DFT results

Ru2Hf2C3 (C2/m) by r2SCAN -> N(E) within ~0.2 eV of E_F 0.495 states/eV per atom
Cs2LiYI6 (Fm-3m) by TASK (remark: doubtful) -> CBM effective mass 1.23 mₑ
monoclinic Au3Bi3SeTe5 (Cm) by HISS (remark: doubtful: the cells may differ in a second way, such as a distortion that only some of them made, so their differences needn't come from the stated change) -> computed E_g 0.80 eV
rhombohedral barium hexafluoronickelate(IV) (R-3m), +1.5% biaxial strain in the (0001) plane by HSE06 (remark: doubtful) -> CBM effective mass 2.15 mₑ
trigonal CdHg3Se8Zn4 (P3m1), -0.8% biaxial strain in the (10-10) plane by Hartree-Fock -> volume 28.0 Å3/atom
Zn4SSe3 (P3m1) by HSE03 -> computed direct band gap 2.398 eV
monoclinic AgBr6Pd (C2/m) by optB88-vdW -> N(E) within ~0.2 eV of E_F 0.450 states/eV per atom
Co6CuAg (Pmm2), at 2.5 GPa by r2SCAN -> N(E) within ~0.2 eV of E_F 0.665 states/eV per atom, spin polarization near the Fermi level -57.86 %, maximum atom-resolved spin moment 2.031 Bohr magnetons
tetragonal PPt5Ti (P4/mmm), +3% biaxial strain in the (001) plane by OFR2 -> volume 15.5 Å3/atom
AuIn2 (Pnma), -1% biaxial strain in the (010) plane by PBEsol -> volume 21.8 Å3/atom [lab value: unstrained AuIn2 (Fm-3m): volume 22.91 Å³/atom (diffraction)]
tetragonal sodium hydrogen sulfide (P4/nmm) by LDA -> threshold energy for strong absorption (10 per micrometer) 4.584 eV, optical reflectance for 589 nm light 12.04 %, refractive index at 589 nm 2.063, extinction coefficient at 589 nm 0.000, refractive index at 193 nm 2.218, extinction coefficient at 193 nm 1.501
orthorhombic Al2CuNiRh2 (Cmcm) by LDA -> N(E) within ~0.4 eV of E_F 0.557 states/eV per atom
monoclinic CrF6GaIn (C2) by PET-OMat-S (machine-learned potential) -> lowest zone-center optical phonon frequency (negative if imaginary) 54.26 cm^-1
BaLuTe2H (P4/mmm) by PET-MAD-S 1.6 (machine-learned potential) (remark: without LO-TO splitting) -> highest-frequency Γ mode without LO–TO splitting 1163 cm^-1
WCuNi6 (P4/mmm) by r2SCAN -> N(E) within ~0.2 eV of E_F 0.755 states/eV per atom
KOsOCl4 (C2/m), +1.6% uniaxial strain along [010], other dimensions held by rev-vdW-DF2 -> N(E) within ~0.2 eV of E_F 0.657 states/eV per atom, spin polarization near the Fermi level -50.80 %, maximum atom-resolved spin moment 0.567 Bohr magnetons, E_strain 3.658 meV per atom, longitudinal stress in uniaxial tension (+) or compression (−) 3.519 GPa
hexagonal CePtSi (P63/mmc) by SevenNet-0 (machine-learned potential) -> lowest zone-center optical phonon frequency (negative if imaginary) 41.60 cm^-1
monoclinic AlCoFe2Sc2 (C2/m), -1% biaxial strain in the (100) plane by PBEsol -> N(E) within ~0.2 eV of E_F 0.770 states/eV per atom, spin polarization near the Fermi level -9.26 %, maximum atom-resolved spin moment 1.602 Bohr magnetons, E_strain 1.759 meV per atom, mean in-plane stress σ_∥ (positive = tensile) -1.980 GPa
tetragonal Br2Cl4K2Mn (I4/mmm), -1.2% uniaxial strain along [001] by evGW0@r2SCAN -> computed E_g 2.99 eV
cinnabar mercuric telluride by WC -> median optical excitation energy 2.613 eV
monoclinic C6H16ClIN2Zn (C2/c), at 3 GPa by rVV10 (remark: without LO-TO splitting) -> highest-frequency Γ mode without LO–TO splitting 3113 cm^-1
Al3Ga3S6TeSe2 (Cm), +2% biaxial strain in the (001) plane by BLYP+D3(BJ) (remark: doubtful) -> CBM effective mass 0.29 mₑ
L21 AlCo2Ti by PBEsol+SOC -> N(E) within ~0.2 eV of E_F 0.493 states/eV per atom, maximum atom-resolved spin moment 0.572 Bohr magnetons, largest orbital moment magnitude on any atom 0.014 Bohr magnetons [lab value: ordered moment 0.35 μB (for Co)]
orthorhombic Ca3Cu2O5 (Immm), -0.5% biaxial strain in the (010) plane by PBEsol+DMFT (remark: doubtful: the run may have ended in a false, metastable or unconverged electronic or spin state) -> computed E_g 0.00 eV